compound & space group & functional & result & measured \\
\hline
ScTi3Co6Ni2 & No. 160 & SevenNet-l3i5 (machine-learned potential) & C44 52.35 GPa; maximum zone-centre phonon frequency ω_max of the modelled cell 357.7 1/cm; Poisson's ratio (Hill) 0.341; speed of sound (longitudinal, polycrystalline) 5.673 km s⁻¹; polycrystalline shear wave velocity 2.784 km s⁻¹; Debye characteristic temperature from elastic data 400.2 K & - \\
FeCo4Ni3 & R3m & MACE-MPA-0 (machine-learned potential) & C44 74.59 GPa; Poisson's ratio (Hill) 0.299; speed of sound (longitudinal, polycrystalline) 5.933 km s⁻¹; polycrystalline shear wave velocity 3.177 km s⁻¹; Debye characteristic temperature from elastic data 473.3 K & - \\
TiMoN & No. 129 & PET-MAD-S 1.6 (machine-learned potential) & C44 110.3 GPa; Poisson's ratio (Hill) 0.271; speed of sound (longitudinal, polycrystalline) 7.420 km s⁻¹; polycrystalline shear wave velocity 4.160 km s⁻¹; Debye characteristic temperature from elastic data 606.5 K & - \\
Nb5AlSn2 & I4/mcm & PET-OMat-S (machine-learned potential) & C44 48.59 GPa; Poisson's ratio (Hill) 0.314; speed of sound (longitudinal, polycrystalline) 5.384 km s⁻¹; polycrystalline shear wave velocity 2.804 km s⁻¹; Debye characteristic temperature from elastic data 351.2 K & Debye temperature 340 K (tetragonal W5Si3-type, ceramic, calorimetric, low-temperature specific heat) \\
K3H2F & P-3m1 & hybrid DFT (HSE06) & C44 13.90 GPa; Poisson's ratio (Hill) 0.219; speed of sound (longitudinal, polycrystalline) 4.506 km s⁻¹; polycrystalline shear wave velocity 2.703 km s⁻¹; Debye characteristic temperature from elastic data 320.6 K & - \\
Nb3Mo3AgAl & No. 146 & PET-MAD-S 1.6 (machine-learned potential) & C44 100.7 GPa; Poisson's ratio (Hill) 0.256 & - \\
Nb5W3 & No. 123 & PET-OMat-S (machine-learned potential) & C44 29.39 GPa; Poisson's ratio (Hill) 0.406; speed of sound (longitudinal, polycrystalline) 4.659 km s⁻¹; polycrystalline shear wave velocity 1.857 km s⁻¹; Debye characteristic temperature from elastic data 241.7 K & - \\
Rb4KF5 & I4/mmm & SevenNet-l3i5+D3(BJ) (machine-learned potential) & C44 10.50 GPa; Poisson's ratio (Hill) 0.268; speed of sound (longitudinal, polycrystalline) 3.595 km s⁻¹; polycrystalline shear wave velocity 2.025 km s⁻¹; Debye characteristic temperature from elastic data 239.2 K & - \\